DFT results

Within DFT (PBE), the niobium tungsten molybdenum germanide NbWMo2Ge8 (Pmmm) is found to have a volume of 15.9 Å³ per atom.

Within PBE+U, the copper cobalt fluoride Cu3CoF6 (P21/c) is found to have a volume of 12.7 Å³ per atom.

MnB2 (P6/mmm) was studied in DFT (r2SCAN) (remark: not the ground state; doubtful), where its volume equals 8.0 Å³ per atom. Measurements on it find a volume of 7.93 Å³/atom (diffraction).

Within DFT (PBE), the indium gallium nitride In5GaN6 (P3m1) (-1% strain applied along the [0001] axis) is found to have a volume of 15.3 Å³ per atom.

Within DFT (r2SCAN), In3STe2 (P-3m1) (-1.5% isotropic strain within the (0001) plane) is found to have a volume of 27.3 Å³ per atom.

Mg2Cd intermetallic (Cmcm) (+0.8% strain applied along the [010] axis) was studied in DFT (PBE), where its volume equals 21.9 Å³ per atom.

Within DFT (r2SCAN), full-Heusler Ga2IrLi (-3% isotropic strain within the (001) plane) is found to have a volume of 13.6 Å³ per atom. When unstrained Ga2IrLi (Fm-3m) is measured, the volume is 13.53 Å³/atom (diffraction).

Mg2AgZn intermetallic (Fm-3m) (P = 8 GPa) was studied in DFT (PBEsol), where its volume equals 15.8 Å³ per atom.

the zirconium titanium oxide ZrTi3O8 (P3m1) was studied in SevenNet-l3i5 (machine-learned potential), where its volume equals 26.4 Å³ per atom.

SiGe (Cm) was studied in DFT (r2SCAN), where its volume equals 21.3 Å³ per atom.

rock-salt GeS (Fm-3m) was studied in DFT (r2SCAN), where its volume equals 19.5 Å³ per atom. In the lab, GeS (Pnma) shows a volume of 20.48 Å³/atom (diffraction).

Li2ScTaRh4 intermetallic (R-3m) was studied in DFT (PBE), where its volume equals 14.7 Å³ per atom.

Within DFT (PBEsol), the scandium gallium aluminum nitride ScGaAlN3 (Cc) is found to have a volume of 11.9 Å³ per atom.

S7Sn4Te (P3m1) (+1.5% isotropic strain within the (0001) plane) was studied in r2SCAN+D3(BJ), where its volume equals 24.5 Å³ per atom.

Within DFT (PBE), LiCu3In2 intermetallic (P-3m1) is found to have a volume of 18.8 Å³ per atom.

Ga3P2Sb (P3m1) was studied in DFT (PBE), where its volume equals 23.7 Å³ per atom.

GeSi2 (Imma) (P = 3 GPa) was studied in GFN1-xTB (tight binding), where its volume equals 21.9 Å³ per atom.

Within SevenNet-0 (machine-learned potential), simple cubic Bi is found to have a volume of 35.3 Å³ per atom. Experiment gives Bi (R-3m) a volume of 35.38 Å³/atom (diffraction).

Within MACE-MPA-0 (machine-learned potential), the lanthanum yttrium aluminum oxide La2YAlO6 (P4/mmm) is found to have a volume of 13.6 Å³ per atom.

SrZrPd2Bi2 intermetallic (R3m) (+0.5% strain applied along the [1-100] axis) was studied in PET-OMAD-S (machine-learned potential), where its volume equals 24.8 Å³ per atom.

the magnesium mercury zinc oxide MgHgZnO3 (P3m1) was studied in DFT (PBEsol), where its volume equals 11.0 Å³ per atom.

Within GFN1-xTB (tight binding), SiC (P63/mmc) is found to have a volume of 9.6 Å³ per atom. Experiment gives SiC (24-layer polytype, R3m) a volume of 10.37 Å³/atom (diffraction).

GeN4Si2 (Cc) (-0.5% isotropic strain within the (010) plane) was studied in PET-OMAD-S (machine-learned potential), where its volume equals 10.1 Å³ per atom.

TiAl3-type Ga3Nb was studied in DFT (PBEsol), where its volume equals 15.4 Å³ per atom. In experiments on it, the volume is 15.65 Å³/atom (293 K, diffraction).